formula, space group, lab value, method, remark, average volume per atom [Å^3/atom]
Zn4HgTe5, I-4m2, -, DFT-PBEsol, -, 29.1
cubic antiperovskite rubidium auride oxide, -, volume 33.29 Å³/atom (diffraction), DFT (r2SCAN), -, 33.6
NaAgF6, R-3, -, DFT (r2SCAN), doubtful: two programs disagree under PBEsol, 13.9
ZnRhMg, I4mm, -, DFT-PBEsol, -, 14.8